Computed values

Calculations on CdMgCl4 in C2/m with r2SCAN+D3(BJ)-ATM yield a V/N of 23.7 Å3/atom.
With GGA-PBEsol, we obtain for a HfZrNbN3(1 1 0) slab in I4mm (8.9 Å film) a mean nearest-neighbour distance of 2.172 Å, a distance between the top and bottom atomic planes of the slab of 7.131 Å and a minimum nearest-neighbour distance of 2.116 Å.
Calculations on a zinc-on-copper substitution (site 1 of 2) in CaCu2SnSe4 in I-4 (1 in 8) with GGA-PBEsol yield a theoretical E_gap (HOMO-LUMO) of 0.000 eV.
Calculations on CaCd2P2 in P-3m1 with SevenNet-l3i5 (machine-learned potential) yield a V/N of 22.9 Å3/atom. Experiment gives it a volume of 22.28 Å³/atom (diffraction).
With PBE+D3(BJ), we obtain for Hf2As2BrI in Pmm2 a V/N of 27.0 Å3/atom.
With r2SCAN+D3(BJ), we obtain for Sb8Se5S7 in Pm (remark: doubtful: it includes the strain energy of another functional's geometry) a mixing enthalpy with respect to Pnma Sb2Se3 and Pnma Sb2S3 of 2.551 meV/atom.
With GGA-PBEsol, we obtain for neutral copper in an interstitial position in lithium chloride (LiCl) in R-3m (under +1% of biaxial strain in the (111) plane, 32-atom cell) a total magnetization of the cell of 0.999 Bohr magnetons and a largest atomic spin magnetic moment of 0.221 Bohr magnetons.
With LDA, we obtain for a neutral missing silicon atom in ZrBeSi in P63/mmc (24-atom cell) (remark: doubtful) a total magnetization of the cell of 0.376 Bohr magnetons and a largest atomic spin magnetic moment of 0.017 Bohr magnetons.
Calculations on the (010) surface of HfO2 in P21212 (10.3 Å film) with LDA yield a CBM depth below vacuum of 2.09 eV. Measurements on HfO2 (phase not stated) find an electron affinity of 2.5 eV.
Calculations on In3GaP2As2 in Fmm2 with PBE+D3(BJ) (remark: doubtful: the gap is so narrow that the bands may be crossed or inverted) yield a theoretical electronic band gap of 0.06 eV.
With SevenNet-0 (machine-learned potential), we obtain for a rutile titanium dioxide(0 0 1) slab in P42/mnm (5.9 Å film) a surface energy γ of 0.83 J/m². When TiO2 (rutile, P42/mnm) is measured, the mean surface energy is 2.2 J/m² (surface enthalpy).
Calculations on a sheet of Sn3Se3S2O with r2SCAN+D3(BJ) yield a CBM depth below vacuum of 4.93 eV.
With GGA-PBEsol, we obtain for rutile VO2 in P42/mnm a unit-cell edge length a of 4.554 Å, a unit cell dimension c of 2.816 Å, a crystallographic density Dx of 4.717 g/cm^3, a mean nearest-neighbour distance of 1.913 Å and a minimum nearest-neighbour distance of 1.913 Å. Experiment gives it a = 4.54 Å (rutile, X-ray diffraction) and a density of 4.65 g/cm³ (C4 (rutile type)).
With MACE-MPA-0 (machine-learned potential), we obtain for Y3Ga2InN6 in Cm a maximum phonon frequency at Γ (simulation cell) of 553.2 cm-1.
With PBE+SOC, we obtain for face-centered cubic ruthenium a N(E) within ~0.2 eV of EF of 1.022 states/eV per atom and a mean carrier speed at the Fermi energy of 7.066 10⁵ m/s.
Calculations on Cd2P3I in C2/c with MACE-MPA-0+D3(BJ) (machine-learned potential) yield a V/N of 23.6 Å3/atom. Experimentally, Cd2P3I (Cc) has a volume of 23.74 Å³/atom (diffraction).
With HSE06@PBE, we obtain for a sheet of Mo2S3Te in Cm (2 layers) a CBM depth below vacuum of 3.67 eV.
Calculations on a 2H-germanium(10-11) slab (7.7 Å film, hydrogen-capped) with GGA-PBEsol yield a theoretical electronic band gap of 0.91 eV.
Calculations on InAl2P3 in P3m1 with GGA-PBE (remark: doubtful: it includes the strain energy of another functional's geometry) yield a formation enthalpy of -0.46 eV per atom.
With HSE06@PBE, we obtain for Al2SeS in Pmn21 a theoretical Eg^dir of 2.479 eV.
With GGA-PBEsol, we obtain for ZnInAlO4 in Imma a formation enthalpy of -2.07 eV per atom.
Calculations on a neutral hafnium-on-zirconium antisite in Hf3Zr2N5 in R-3m (30-atom cell) with LDA yield a N(E) within ~0.4 eV of EF of 0.302 states/eV per atom.
With PET-OMat-S (machine-learned potential), we obtain for CoNi5Cu2 in Pm a Hill shear modulus of 82.25 GPa, an E_VRH of 215.2 GPa, a maximum phonon frequency at Γ (simulation cell) of 292.8 cm-1 and a mixing enthalpy with respect to R-3m Ni3Cu and R-3m Co3Cu of 4.627 meV/atom.
Calculations on a boron-on-silicon substitution in hafnium silicate (HfSiO4) in F-43m (1 in 4) with GGA-PBE yield a total magnetization of the cell of 1 Bohr magnetons and a largest atomic spin magnetic moment of 0.221 Bohr magnetons.